DFT results

Crystal  Space group  Case  Functional  Cell volume per atom [Å³ per atom]  experimental value
Mg2TiAl  P4/mmm, #123  -  MACE-MPA-0 (machine-learned potential)  18.5  -
AuSb3O6  P2/m, #10  -  TM  14.8  -
Mg2TiO4  Imma  -  HSE06  10.7  -
orthorhombic TiPd martensite  -  uniaxial [001] strain of +1%  r2SCAN  15.5  unstrained TiPd (Pm-3m): volume 16.08 Å³/atom (diffraction)
BaPbCl  R-3m, #166  -  vdW-DF3-opt1  34.3  -
Ta3NbMo2  I4/mmm, #139  I4/mmm site ordering, fraction of unlike pairs = 67%  PBEsol  16.7  -
Zr2RuSi2  Immm, #71  -  PBEsol  16.4  -
C7H6ClNO4S  P-1, #2  -  PET-OMat-S+D3(BJ) (machine-learned potential)  10.9  volume 11.39 Å³/atom (298 K, diffraction)
TaNbO5  Pm, #6  +0.8% biaxial strain parallel to (001)  PBEsol  13.9  -
SO3  P21/c, #14  -  rev-vdW-DF2  13.1  volume 13.78 Å³/atom (diffraction)
Ni2PtAl3  P3m1, #156  -0.5% biaxial strain parallel to (10-10)  rVV10  13.9  -
Sn2S3Se  P-1, #2  -  r²SCAN+D3(BJ)  24.1  -